r2SCAN+U+rVV10 predicts that Na2BaMnI6 [R3, No. 146] has a net magnetic moment μ of 0.00 Bohr magnetons per atom.
DFT-r2SCAN gives the Y-Fe-Ir compound Y$_{2}$FeIr$_{2}$ [No. 71] a net magnetic moment μ of 0.00 Bohr magnetons per atom.
r2SCAN+rVV10 gives GdPoCl [No. 129] a net magnetic moment μ of 0.00 Bohr magnetons per atom.
DFT-r2SCAN predicts that NaTl2RuF6 [Fm-3m, No. 225] has a net magnetic moment μ of 0.00 Bohr magnetons per atom.
DFT-r2SCAN gives the Y-Ni-Zn compound Y$_{12}$Ni$_{6}$Zn [No. 204] a net magnetic moment μ of 0.10 Bohr magnetons per atom.
DFT-r2SCAN predicts that the Zr-Fe-Al compound Zr$_{2}$Fe$_{3}$Al [No. 194] has a net magnetic moment μ of 0.00 Bohr magnetons per atom.
DFT-r2SCAN predicts that the Cr-Ni-Ir compound CrNiIr [No. 44] has a net magnetic moment μ of 0.00 Bohr magnetons per atom.
r2SCAN+rVV10 predicts that the Ba-Sr-Cu-Al compound BaSrCuAl [No. 160] has a net magnetic moment μ of 0.12 Bohr magnetons per atom.
DFT-r2SCAN gives HfCoCuAl [P-3m1] a net magnetic moment μ of 0.00 Bohr magnetons per atom.
DFT-r2SCAN predicts that Ce$_{3}$Ru$_{4}$Ge$_{13}$ (cerium ruthenium germanide) [No. 105] has a net magnetic moment μ of 0.02 Bohr magnetons per atom.
r2SCAN+U predicts that MnTiWO$_{6}$ (manganese titanium tungsten oxide) [No. 163] has a net magnetic moment μ of 0.00 Bohr magnetons per atom.
DFT-r2SCAN predicts that IrPd3Pt12 [P4/mmm] has a net magnetic moment μ of 0.00 Bohr magnetons per atom.
DFT-r2SCAN gives CaCoRu$_{2}$B$_{2}$ (calcium cobalt ruthenium boride) [No. 65] a net magnetic moment μ of 0.00 Bohr magnetons per atom.
r2SCAN+U gives Li$_{2}$BaNpF$_{8}$ (lithium barium neptunium fluoride) [No. 5] a net magnetic moment μ of 0.25 Bohr magnetons per atom.
DFT-r2SCAN predicts that the Ti-V-Cr compound TiVCr [No. 63] has a net magnetic moment μ of 0.00 Bohr magnetons per atom.
DFT-r2SCAN predicts that La2NpZrN4 [P2/m] has a net magnetic moment μ of 0.00 Bohr magnetons per atom.
r2SCAN+U+rVV10 gives sanguite (KCuCl$_{3}$) a net magnetic moment μ of 0.00 Bohr magnetons per atom.
DFT-r2SCAN gives LaCo$_{2}$As$_{2}$ (lanthanum cobalt arsenide) [No. 129] a net magnetic moment μ of 0.20 Bohr magnetons per atom. Experiment gives LaCo2As2 (I4/mmm) a net moment of 0.176 μB/atom (with 1.98 Co atoms per formula unit, at 10 K, from the magnetisation in a field, on a polycrystal).
r2SCAN+rVV10 gives K$_{2}$SrNpBr$_{8}$ (potassium strontium neptunium bromide) [No. 10] a net magnetic moment μ of 0.25 Bohr magnetons per atom.
DFT-r2SCAN gives Fe$_{3}$CoAs$_{8}$ (iron cobalt arsenide) [No. 10] a net magnetic moment μ of 0.05 Bohr magnetons per atom.
DFT-r2SCAN predicts that Na$_{3}$PaPu$_{2}$N$_{6}$ (sodium protactinium plutonium nitride) [No. 12] has a net magnetic moment μ of 0.00 Bohr magnetons per atom.
DFT-r2SCAN gives LiGdW$_{2}$O$_{8}$ (lithium gadolinium tungsten oxide) [No. 2] a net magnetic moment μ of 0.58 Bohr magnetons per atom.
r2SCAN+rVV10 predicts that MgMnTe$_{2}$ (magnesium manganese telluride) [No. 115] has a net magnetic moment μ of 0.00 Bohr magnetons per atom.
r2SCAN+rVV10 predicts that RbScPuBr$_{6}$ (rubidium scandium plutonium bromide) [No. 163] has a net magnetic moment μ of 0.67 Bohr magnetons per atom.
r2SCAN+U gives YBi$_{2}$NiO$_{6}$ (yttrium bismuth nickel oxide) [No. 146] a net magnetic moment μ of 0.00 Bohr magnetons per atom.
DFT-r2SCAN gives Ni6RhIr [P-6m2] a net magnetic moment μ of 0.86 Bohr magnetons per atom.
DFT-r2SCAN predicts that the V-Mn-Ru compound V$_{4}$MnRu$_{3}$ [No. 123] has a net magnetic moment μ of 0.23 Bohr magnetons per atom.
r2SCAN+U predicts that Ni$_{2}$ScAsO$_{6}$ [No. 146] has a net magnetic moment μ of 0.00 Bohr magnetons per atom.
DFT-r2SCAN predicts that WMnCo2 [P4/mmm] has a net magnetic moment μ of 1.69 Bohr magnetons per atom.
DFT-r2SCAN predicts that Tl$_{3}$U$_{2}$VS$_{6}$ (thallium uranium vanadium sulfide) [No. 12] has a net magnetic moment μ of 0.67 Bohr magnetons per atom.
r2SCAN+rVV10 predicts that the Ca-La-Ni compound CaLaNi [No. 71] has a net magnetic moment μ of 0.17 Bohr magnetons per atom.
DFT-r2SCAN gives the Fe-Ni-Cu compound FeNi$_{5}$Cu$_{2}$ [No. 139] a net magnetic moment μ of 0.78 Bohr magnetons per atom.